MgHg2SSe2 (space group Cmc21) was studied in PBEsol (remark: without LO-TO splitting), where its top zone-centre optical mode equals 347 cm-1. Within r2SCAN, Zn2AgNiSr (space group Cmcm) (remark: without LO-TO splitting) is found to have a top zone-centre optical mode of 217 cm-1. AlSc2Rb3Sb3H3 (space group R3) was studied in HSE06, where its volume per atom equals 30.2 Å3/atom. In7PAs6 (space group R3m) (-2% uniaxial deformation along [11-20]) was studied in SevenNet-0+D3(BJ) (machine-learned potential) (remark: without LO-TO splitting), where its top zone-centre optical mode equals 313 cm-1. Within LDA, SnInNaO4 (space group I-4) is found to have a computed minimum direct energy gap of 1.847 eV. MoNb2HfO6 (space group R3) (in the HfV2MoO6 lattice) was studied in PET-OMat-S (machine-learned potential) (remark: without LO-TO splitting), where its top zone-centre optical mode equals 583 cm-1. Within HSE06, CuPt (space group P4/mmm) (remark: without LO-TO splitting) is found to have a top zone-centre optical mode of 226 cm-1. Au4Cr (space group C2/m) (+4.5% isotropic strain within the (001) plane) was studied in PBEsol+SOC, where its DOS near E_F (about ±0.4 eV) equals 0.516 states/eV per atom, its highest spin moment of any atom equals 3.476 Bohr magnetons and its largest magnitude of the atomic orbital moment μ_L equals 0.025 Bohr magnetons. In experiments on unstrained Au4Cr (Au4X structure, I4/m), the ordered moment is 3.2 μB (for Cr, literature magnetic measurement). Within PBEsol, MoAlB4 (space group P6/mmm) (remark: without LO-TO splitting) is found to have a top zone-centre optical mode of 907 cm-1. AgNaF2 (space group P21/m) (-1% uniaxial deformation along [100]) was studied in PBEsol (remark: without LO-TO splitting), where its top zone-centre optical mode equals 311 cm-1. Within PBEsol, V2MgO6 (space group C2/m) (remark: doubtful: a label or description may not fit the structure that was computed) is found to have a min. Mg–1NN distance of 2.026 Å and a d_max from Mg to its first coordination shell of 2.184 Å. Within r2SCAN, VRu2 (space group Immm) (+0.8% biaxial strain in the (100) plane) is found to have a d_max from Ru to its first coordination shell of 2.752 Å and a relative change in the (100) interplanar spacing of -0.709 %. VPd7 (space group I4/mmm) was studied in optB88-vdW (remark: doubtful: it includes the strain energy of another functional's geometry), where its E_form equals -0.16 eV atom⁻¹. Nb2Ta2C3 (space group R3m) was studied in LDA, where its DOS near E_F (about ±0.2 eV) equals 0.393 states/eV per atom. Within HSE06, cubic ZnS (uniaxial ε_[001] = -3%, ε_⊥ = 0) is found to have a computed energy band gap of 3.31 eV. As measured, unstrained ZnS (sphalerite, F-43m) has a band gap of 3.6 eV (at Γ). Sc2CaO4 (space group P21/m) was studied in PBEsol (remark: without LO-TO splitting), where its top zone-centre optical mode equals 590 cm-1. Within M06-SX, SbSeO (space group I4/mmm) (in the BiSeO lattice) is found to have a computed energy band gap of 0.63 eV. TaNb4Mo (space group Cmmm) (-2% uniaxial strain along [100]) was studied in HSE06, where its DOS near E_F (about ±0.2 eV) equals 0.978 states/eV per atom, its strain energy per atom equals 4.435 meV/atom and its σ (uniaxial, tension positive) equals -3.220 GPa. SnHg2SiAs4 (space group I-4) (+2% isotropic strain within the (001) plane) was studied in PBEsol, where its computed energy band gap equals 0.00 eV. Within LDA, CuAuSb (space group F-43m) (in the AuSnSb lattice) is found to have a DOS near E_F (about ±0.2 eV) of 0.424 states/eV per atom and a ⟨v_F⟩ of 7.853 10⁵ m/s. GaIn3N3Sb (space group Pm) was studied in PET-MAD-S 1.6 (machine-learned potential) (remark: without LO-TO splitting), where its top zone-centre optical mode equals 629 cm-1. Within AM05, Sr2Ag2NiO2Se2 (space group I4/mmm) is found to have a DOS near E_F (about ±0.2 eV) of 0.518 states/eV per atom, a spin polarization around the Fermi energy of -53.05 % and a highest spin moment of any atom of 0.326 Bohr magnetons. LaAlSe2 (space group Pmn21) was studied in PET-OMat-S (machine-learned potential) (remark: without LO-TO splitting), where its top zone-centre optical mode equals 318 cm-1. TlRb3Cl4 (space group I4/mmm) (+3% isotropic strain within the (100) plane) was studied in PET-OMat-S (machine-learned potential), where its strain energy per atom equals 6.757 meV/atom and its average in-plane stress (tensile positive) equals 0.888 GPa. Within r2SCAN, InAg2Ti (space group P4mm) is found to have a volume per atom of 18.2 Å3/atom. SnSi11 (space group Pmm2) was studied in r2SCAN, where its density ρ equals 2.799 g/cm^3, its mean nearest-neighbor separation equals 2.371 Å, its unit-cell parameter a equals 3.907 Å, its unit-cell edge length b equals 11.75 Å, its c-axis length equals 5.527 Å and its mean bond length between the Sn site and its 4 nearest neighbours equals 2.547 Å. Ni4CdSc (space group F-43m) was studied in MACE-MPA-0 (machine-learned potential), where its volume per atom equals 13.6 Å3/atom. Within PET-MAD-S 1.6 (machine-learned potential), CdAg2GeS2Te2 (space group Fmm2) is found to have a lowest optical-branch frequency at the BZ center (negative for an imaginary mode) of 22.59 cm-1. Within r²SCAN+SOC, GaIn2BP3Sb (space group Amm2) is found to have a computed energy band gap of 0.47 eV. Within LDA, Sr2SeTe (space group P4/mmm) is found to have an E_form of -2.02 eV atom⁻¹. ThNCl (space group P4/nmm) was studied in r2SCAN, where its static dielectric constant κ equals 22.6. PdFe2Nb3 (space group P4/mmm) was studied in r2SCAN (remark: doubtful: the cells may be in different spin or electronic states, so their differences needn't come from the stated change), where its total magnetic moment per atom equals 0.45 μ_B/atom.